r²SCAN predicts that CaCoH3 (space group Pm-3m) has a density of 3.87 g/cm³, an energy above competing phases of 2 meV/atom and a cohesive energy of 3.28 eV/atom. PBE gives Li2NpTe2 (space group I4/mmm) a calculated band gap of 0.00 eV. r²SCAN gives CaBeH4 (space group Cmcm) a net magnetic moment of 0.00 μB per atom. r²SCAN+rVV10 predicts that LiAgPdI6 (space group C2) has a calculated band gap of 0.00 eV. HSEsol gives chalcopyrite zinc germanium nitride a volume of 11.1 Å³ per atom. Experiment gives ZnGeN2 (Pna21) a volume of 11.40 Å³/atom (diffraction). HSE06 predicts that PbAl2O(BO3)2 (space group R32) has a calculated band gap of 5.84 eV. r²SCAN gives Cs2PtAs2 (space group P21/c) a net magnetic moment of 0.00 μB per atom. HSE06 predicts that Li5Mg2B3N6 (space group P3m1) has a calculated band gap of 3.44 eV. r²SCAN predicts that MoNi2P3 (space group P-6m2) has a density of 6.50 g/cm³, an energy above competing phases of 34 meV/atom, a cohesive energy of 4.73 eV/atom and a states at Fermi level of 0.35 per eV per atom. PBEsol gives cubic thallium manganese chloride a width W of the frontier d bands of 2.42 eV, a strongest hopping in the frontier d bands of 0.333 eV and a spread of the frontier d orbitals' levels of 0.71 eV. r²SCAN+U gives Sr4Mn3O9 (space group Imm2) a net magnetic moment of 0.00 μB per atom. r²SCAN+rVV10 gives Li5Fe2N4 (space group C2) a largest atomic moment of 3.12 μB, a magnetisation of 0.11 T, a size of the spin polarisation at Fermi level of 88 % and a lead of parallel spins over the best other order of -550 meV per magnetic atom. r²SCAN+rVV10 gives KNiBr3 (space group Pnma) a density of 4.40 g/cm³, an energy above competing phases of 53 meV/atom and a cohesive energy of 3.21 eV/atom. r²SCAN+U predicts that RbFe(SeO3)2 (space group P63mc) has a calculated least direct gap of 2.64 eV. r²SCAN+rVV10 predicts that Hf2As4O13F2 (space group C2) has a formation energy of -2.16 eV per atom. PBE predicts that TlLuTe2 (space group R-3m) has a volume of 34.3 Å³ per atom. r²SCAN+rVV10 predicts that tungsten triselenide (WSe3) (space group Ama2) has a formation energy of -0.07 eV per atom. HSE06 gives HgC2H6 (space group P21/c) a calculated band gap of 5.05 eV. PBE predicts that Ti7Rh2B10 (space group Cmmm) has a formation energy of -0.99 eV per atom. r²SCAN+D3 predicts that YSI (space group Pmmn) has a volume of 34.2 Å³ per atom. r²SCAN gives Ce2O3 (space group P-3m1) a bulk modulus of 125 GPa. In experiments on it, the bulk modulus is 107 GPa (hexagonal A-type, powder, 300 K, angle-dispersive X-ray diffraction in diamond anvil cell). r²SCAN+rVV10 gives TlPbBr3 (space group Cmcm) a volume of 33.9 Å³ per atom. vdW-DF-cx predicts that Ag2CuNbSe4 (space group P-42m) has a density of 5.52 g/cm³ and an energy above competing phases of 31 meV/atom. r²SCAN gives Eu2ZrNb2O10 (space group I41/a) (remark: the magnetic order is undecided) a net magnetic moment of 0.80 μB per atom.